First-principles data

TaNbC in P3m1 (P3m1 order with 10% unlike pairs) was studied in MACE-MPA-0 (machine-learned potential), where its ΔEf equals -0.6 eV/atom.

Within PBE, B2 nickel monosilicide in Pm3̄m is found to have a ΔEf of -0.2 eV/atom. When NiSi (Pnma) is measured, the formation enthalpy is -86.3 kJ/mol.

RhO₂ (rhodium(IV) oxide) in I4₁/amd was studied in r²SCAN (remark: doubtful: it includes the strain energy of another functional's geometry), where its ΔEf equals -0.8 eV/atom. Experimentally, RhO2 (P42/mnm) has a formation enthalpy of -244.9 kJ/mol (powder, 298.15 K, solid-state EMF cell).

BaSnZr₂O₆ in Pmm2 was studied in rSCAN (remark: doubtful: it includes the strain energy of another functional's geometry), where its ΔEf equals -3.2 eV/atom.